Simulation summary

* TlCr2Te4 in C2/m: r2SCAN+rVV10 ΔE_f -0.39 eV/atom
* LiIn4AlSe8 in P-42m, No. 111: r2SCAN+rVV10 ΔE_f -0.82 eV/atom
* LiSrIn4 in Immm, No. 71: r2SCAN ΔE_f -0.43 eV/atom
* Ag2CuAsTe4 in I-4: r2SCAN+rVV10 ΔE_f 0.00 eV/atom
* pyrochlore Ho2Ti2O7: r2SCAN ΔE_f -3.67 eV/atom
* karrooite (MgTi2O5) in Cmcm: HSE06+D3 ΔE_f -3.16 eV/atom [experimental value: formation enthalpy = -2509 kJ/mol (298 K, NIST-JANAF thermochemical tables)]
* MoNi5Cu2 in I4/mmm: r2SCAN ΔE_f 0.01 eV/atom
* Li3BiS3 in R-3, No. 148: r2SCAN ΔE_f -1.10 eV/atom
* V3W2O12 in Pbcn, No. 60: r2SCAN+U ΔE_f -2.25 eV/atom
* Zn2SiSe4 in I-42m, No. 121: HSE06 ΔE_f -0.71 eV/atom
* Ag3Pb2Cl7 in Cmc2_1, No. 36: r2SCAN+rVV10 ΔE_f -1.02 eV/atom
* SrLaCuS3 in Pnma: HSE06 ΔE_f -1.92 eV/atom